Calculated properties

tetragonal Mn$_{6}$Pt$_{9}$Cu$_{2}$Ga$_{2}$ in P4mm / r²SCAN / enthalpy of formation: -0.61 eV atom⁻¹
rhombohedral RbMnCl$_{4}$ in R-3 / HSE06 / theoretical min. direct gap: 2.59 eV / calculated density: 2.62 g/cm³
MnFe6InH2 in Fm-3m / r²SCAN / magnetization M: 1.01 μB per atom
trigonal Li$_{5}$Mg$_{2}$P$_{3}$ in P-3m1 / LAK / calculated density: 1.83 g/cm³
orthorhombic CdSnSeCl$_{2}$ in Cmcm / G0W0@r²SCAN, before the exciton / theoretical QP gap E$_{g}$ (G₀W₀, no e–h interaction): 3.61 eV
orthorhombic Li$_{5}$CuSe$_{3}$ in Imm2 / r²SCAN / optical dielectric constant calculated with r2SCAN: 4.84
rhombohedral IrF$_{3}$ in R-3c / r²SCAN+rVV10 / V/N: 11.8 Å³/atom [expt.: volume = 12.13 Å³/atom (diffraction)]
CsPbCl3 in Pnma / r²SCAN+rVV10 / theoretical band-gap energy: 3.66 eV
orthorhombic InBr in Cmcm / derived from G0W0@HSE06 / G0W0 correction to the HSE06 band gap: 0.68 eV
monoclinic SrLaTaVO$_{6}$ in Pc / r²SCAN / magnetization M: 0.00 μB per atom
triclinic RbTl$_{3}$InF$_{7}$ in P1 / r²SCAN / optical dielectric constant calculated with r2SCAN: 2.77
rhombohedral Na$_{2}$Sn(OH)$_{6}$ in R-3 / r²SCAN+rVV10 / exfoliation energy: 30.5 meV/Å² / monolayer ionization potential: 6.28 eV / net magnetic moment per unit area of a freestanding monolayer: 0 μB per nm² / theoretical smallest direct bandgap minus fundamental bandgap of an isolated layer: 0.03 eV / theoretical bandgap difference ΔE$_{g}$ (isolated layer minus bulk crystal): 0.54 eV
orthorhombic K$_{2}$PdBrF$_{3}$ in Pma2 / r²SCAN+rVV10 / calculated density: 3.70 g/cm³ / ΔE vs. competing phases: 35 meV per atom / atomisation energy per atom: 3.59 eV atom⁻¹
orthorhombic Zn$_{2}$PdO$_{4}$ in Imma / HSE06 / theoretical min. direct gap: 1.97 eV
orthorhombic CaCdO$_{2}$ in Cmmm / HSE06 / theoretical band-gap energy: 2.26 eV [expt.: Cd0.5Ca0.5O (alloy, Fm-3m): optical gap = 2.83 eV]
cubic Ag$_{3}$AsO$_{4}$ in P-43n / r²SCAN / V/N: 14.5 Å³/atom [expt.: volume = 14.31 Å³/atom (diffraction)]